| compound | space group | system | method | remark | result | lab value |
|---|---|---|---|---|---|---|
| lanthanum oxide La2O3 | P6/mmm, #191 | initial structure: P321 | GGA-PBE | - | lowest optical phonon at the zone centre (negative if imaginary) 61.57 cm⁻¹; mean electronic relative permittivity 3.677 | La2O3 (P-3m1): electronic permittivity 4 (refractive index squared) |
| cobalt bismuth telluride Co3Bi2Te2 | C2/m, #12 | - | GGA-PBE | - | volume 23.0 Å³ per atom | - |
| BaTi2HfO6 | R32 | at 3 GPa | GGA-PBEsol | - | net moment 0.13 μB per atom | - |
| scandium aluminum nitride Sc5AlN6 | C2/m, #12 | - | PET-MAD-S 1.6 (machine-learned potential) | without LO-TO splitting | top optical phonon 687 cm⁻¹ | - |
| Ge2ZrTiO6 | P4/mmm | - | GGA-PBEsol | - | volume 12.6 Å³ per atom | - |
| MnCoNi6 intermetallic | C2/m, #12 | +1% biaxial strain parallel to (001), zero out-of-plane strain | MACE-MPA-0 (machine-learned potential) | - | energy relative to the unstrained cell 2.962 meV/atom; mean in-plane stress, positive in tension 4.130 GPa | - |
| hafnium tantalum nitride HfTa3N4 | R-3m, #166 | - | PET-OMAD-S (machine-learned potential) | - | volume 10.6 Å³ per atom | - |
| AgCuI2 | P3m1 | - | GGA-PBEsol | - | shear modulus (Hill average) 9.77 GPa; Young's modulus (Hill average) 27.07 GPa; elastic constant C11 50.22 GPa; elastic constant C12 31.83 GPa; elastic constant C13 31.69 GPa | - |
| YCoGa5 intermetallic | P4/mmm, #123 | under 1.5 GPa | GGA-PBE | - | lowest optical phonon at the zone centre (negative if imaginary) 85.85 cm⁻¹ | - |
| ScSbS3 | - | sheet | GGA-PBE | - | computed smallest direct gap 1.677 eV | - |
| VW intermetallic | I4_1/amd, #141 | - | MACE-MPA-0 (machine-learned potential) | - | energy of formation -0.08 eV per atom | - |
| vanadium chloride VCl2 | C2/m, #12 | ε_biax = -1% in the (001) plane | PET-OMat-S+D3(BJ) (machine-learned potential) | doubtful: it relaxed to a cell whose proportions differ from the given one's by over 8% | energy relative to the unstrained cell 0.964 meV/atom; mean in-plane stress, positive in tension -0.795 GPa | - |
| ilmenite-type AsLiO3 | - | ε_biax = +1.6% in the (0001) plane | GGA-PBEsol | - | strain normal to the (0001) plane -0.427 % | - |
| SbTiO3 | R3m | - | LAK | - | largest spin moment on one atom 0.859 μB | - |
| La2CH2 | I-4m2, #119 | - | LDA | - | computed band gap 0.00 eV | - |
| w-BN | P63mc | +1.5% biaxial strain in the (0001) plane | PET-OMAD-S (machine-learned potential) | without LO-TO splitting | top optical phonon 1099 cm⁻¹ | unstrained BN (hexagonal, AA' stacking, P63/mmc): highest zone-centre phonon 1367 cm⁻¹ (infrared spectroscopy) |
| platinum sulfide PtS2 | P-3m1, #164 | ε_biax = +1% in the (0001) plane | GFN1-xTB (tight binding) | - | energy relative to the unstrained cell 0.468 meV/atom; mean in-plane stress, positive in tension 0.458 GPa | - |
| Co2CuAl3 | C2/m | -3.6% biaxial strain in the (001) plane | GGA-PBEsol | - | density of states within about 0.2 eV of the Fermi level 0.621 states/eV per atom; spin polarisation near the Fermi level -21.91 %; largest spin moment on one atom 0.497 μB | - |
| Ga3AlAs4 | Pm | +1% biaxial strain in the (001) plane | GGA-PBEsol | - | longest distance from As to its first shell of neighbours 2.481 Å; strain normal to the (001) plane -0.428 % | - |
| CuSn4 intermetallic | Ccce, #68 | under uniaxial strain of -1% in the [010] direction | WC | - | density of states within about 0.2 eV of the Fermi level 0.437 states/eV per atom | - |
| bismuth antimonide Bi3Sb | Pm, #6 | ε = +2.25% along [001], all other strain components zero | LDA | - | energy relative to the unstrained cell 3.584 meV/atom; uniaxial stress, positive in tension 1.450 GPa | - |
| AsIn6P5 | P3m1, #156 | - | PET-OMat-S (machine-learned potential) | - | elastic constant C44 25.73 GPa; Poisson's ratio (Hill average) 0.270; Vickers hardness (empirical estimate) 4.535 GPa; longitudinal speed of sound in a polycrystal 4.499 km/s; transverse speed of sound in a polycrystal 2.524 km/s; elastic Debye temperature 278.9 K | - |
| strontium hafnium ruthenium oxide Sr2HfRuO6 | I4/m, #87 | ε_biax = +2% in the (100) plane | PW91 | - | net moment 0.20 μB per atom | - |
| cinnabar-type CdTe | P3_121, #152 | - | PET-OMat-S (machine-learned potential) | - | bulk modulus 39 GPa | CdTe (zincblende, F-43m): bulk modulus 42 GPa |
| strontium lead zirconium oxide SrPbZr2O6 | Pmm2, #25 | - | GGA-PBE | - | energy of formation -2.85 eV per atom | - |
| As2GaIn3P2 | Cm, #8 | ε_biax = -1% in the (001) plane | GGA-PBE | - | computed band gap 0.00 eV | - |
| ZrSSe | P3m1 | on the lattice of SnSSe | PBE+D3(BJ) | - | bulk modulus 33 GPa | - |
| Au4NiAgSn6 intermetallic | P3m1, #156 | - | GGA-PBEsol | - | volume 21.4 Å³ per atom | - |
| AsGa4Sb3 | P-43m, #215 | - | LDA | - | volume 26.4 Å³ per atom | - |
| strontium bismuth niobium oxide Sr2BiNbO6 | P4/mmm, #123 | - | GGA-PBE | - | density of states within about 0.2 eV of the Fermi level 0.137 states/eV per atom | - |
| AuAg3In intermetallic | R3m, #160 | ε_biax = -1.5% in the (0001) plane | GGA-PBEsol | - | volume 17.6 Å³ per atom | - |
| FeCoGa2 intermetallic | P4/mmm, #123 | - | WC | - | density of states within about 0.2 eV of the Fermi level 0.735 states/eV per atom; mean Fermi velocity 2.700 10⁵ m/s; spin polarisation near the Fermi level -48.66 %; largest spin moment on one atom 0.443 μB | - |